LDA gives Al2GeSe (space group I-42d) (+2% biaxial strain in the (001) plane) a ΔE vs. the undeformed cell of 5.057 meV per atom and an avg. in-plane stress (+ = tension) of 1.740 GPa. GFN1-xTB (tight binding) predicts that ordered PbSe$_{0.5}$Te$_{0.5}$ (space group R$\bar{3}$m) (-1.5% biaxial strain in the (0001) plane) has a lowest Γ-point phonon frequency excluding acoustic modes (imaginary reported as negative) of -51.55 cm⁻¹. PBEsol predicts that ScAg$_3$As$_2$O$_8$ (space group C2/m) has an electron effective mass of 0.36 m0. PBEsol gives LuBiO$_2$S (space group P3m1) an electron effective mass of 0.52 m0. r2SCAN gives NaAgS (space group P4/nmm) a harmonic average of the effective mass of holes over crystal directions of 0.436 m0. PBEsol predicts that SrPdIrGe$_2$ (space group I$\bar{4}$m2) has a lowest Γ-point phonon frequency excluding acoustic modes (imaginary reported as negative) of 109.7 cm⁻¹, an ab-plane electron-phonon resistivity at 300 K of 33.41 uOhm cm, a ρ$_c$ (phonon-limited, 300 K) of 30.16 uOhm cm, an electron-phonon coupling constant λ of 0.435 and an electron mean free path at 300 K of 4.847 nm. HSE06+BSE gives CaHfF$_6$ (space group Fm$\bar{3}$m) a binding energy of the first direct exciton of 3.424 eV, a lowest bright exciton energy of 6.884 eV and a real part of the complex refractive index at 589 nm with excitonic effects of 1.463. PBEsol predicts that Nb$_3$C$_2$ (space group C2/m) has a B$_0$ of 238 GPa. r2SCAN+D4 gives hexagonal gallium phosphide (at 2 GPa) a lowest Γ-point phonon frequency excluding acoustic modes (imaginary reported as negative) of 78.74 cm⁻¹, a mean clamped-ion dielectric constant of 9.070 and an isotropically averaged refractive index n(λ → ∞) of 3.012. Experimentally, GaP (F-43m) at ambient pressure has an electronic permittivity of 9.1 (300 K) and a refractive index of 3.31 (visible). PBEsol predicts that MnCo$_5$ (space group P$\bar{6}$2m) (remark: doubtful) has a lowest Γ-point phonon frequency excluding acoustic modes (imaginary reported as negative) of 199.0 cm⁻¹. r2SCAN predicts that Sr$_3$CaTa$_2$O$_9$ (space group P$\bar{3}$m1) has an electron effective mass of 0.66 m0. LDA gives ordered Cd$_{0.375}$Zn$_{0.625}$S (space group P3m1) a calculated electronic band gap of 1.1 eV. BEEF-vdW gives α-VIr (space group Cmmm) (remark: doubtful: it includes the strain energy of another functional's geometry) a ΔE$_f$ of -0.5 eV/atom. PBEsol gives CdMg4S4Se (space group I-4m2) (remark: without LO-TO splitting) a highest phonon wavenumber at q = 0 (without LO–TO splitting) of 391 cm⁻¹. PBEsol gives Ca$_4$YScTe$_6$ (space group C2/m) a B$_0$ of 49 GPa. LAK gives cubic perovskite BaMoO$_3$ (-1% uniaxial strain along [111]) a cell volume per atom of 14 A^3/atom. r2SCAN gives V$_3$Ag (space group Cmmm) a polycrystalline shear wave velocity of 2.535 km s⁻¹ and a Debye temperature Θ$_D$ from the average sound velocity of 350.5 K. GW (G0W0@PBEsol) gives B2 RhAl (space group Pm-3m) (-3% biaxial strain in the (110) plane) a calculated electronic band gap of 0.0 eV. r2SCAN gives ordered CdS$_{0.25}$Se$_{0.75}$ (space group Pm) (+1.6% biaxial strain in the (001) plane, other dimensions held) (remark: without LO-TO splitting) a highest phonon wavenumber at q = 0 (without LO–TO splitting) of 248 cm⁻¹. PBEsol predicts that thallium(I) orthovanadate (space group Imm2) (+0.75% uniaxial strain along [100]) has a calculated direct band gap of 2.440 eV. HSE06 gives Zr$_2$Co$_2$Ag (space group Immm) (on the lattice of Zr2Co2Cu) a DOS within ~0.2 eV of E$_F$ of 0.490 states/eV per atom. vdW-DF gives TiWAl (space group Fmm2) a DOS within ~0.2 eV of E$_F$ of 0.833 states/eV per atom. PBEsol predicts that GeSi10C (space group P3m1) (+0.75% biaxial strain in the (11-20) plane) (remark: without LO-TO splitting) has a highest phonon wavenumber at q = 0 (without LO–TO splitting) of 709 cm⁻¹. r2SCAN+rVV10 gives Pb$_2$Bi$_2$STe$_4$ (space group R3m) a ΔE$_f$ of -0.4 eV/atom. TPSS predicts that CoAuSn$_4$ (space group P4/mmm) (remark: doubtful: it includes the strain energy of another functional's geometry) has a ΔE$_f$ of -0.1 eV/atom. HSE06 predicts that Zn$_3$HgW$_2$O$_8$ (space group P1) has a calculated electronic band gap of 2.1 eV. PET-OMat-S+D3(BJ) (machine-learned potential) gives BClBrI (space group P2$_1$/m) a ΔE$_f$ of -0.8 eV/atom. PET-OMAD-S (machine-learned potential) gives MgPb4Te2S2Se (space group C2/m) a ΔE$_f$ of -0.6 eV/atom. vdW-DF-cx gives K$_2$RbBiF$_6$ (space group R3) a ΔE$_f$ of -2.9 eV/atom. HSE06 predicts that yttrium niobate (space group P2/c) has a calculated direct band gap of 5.329 eV. As measured, YNbO4 (monoclinic fergusonite, C2/c) has a band gap of 4.55 eV (powder, UV-vis diffuse reflectance). HSE06 predicts that ordered AlP$_{0.5}$Sb$_{0.5}$ (space group Pmc2$_1$) (-1% biaxial strain in the (001) plane) has a calculated electronic band gap of 1.5 eV. r2SCAN+D3(BJ) gives AlFBrI (space group R3m) (on the lattice of ScFBrI) a lowest Γ-point phonon frequency excluding acoustic modes (imaginary reported as negative) of -222.8 cm⁻¹.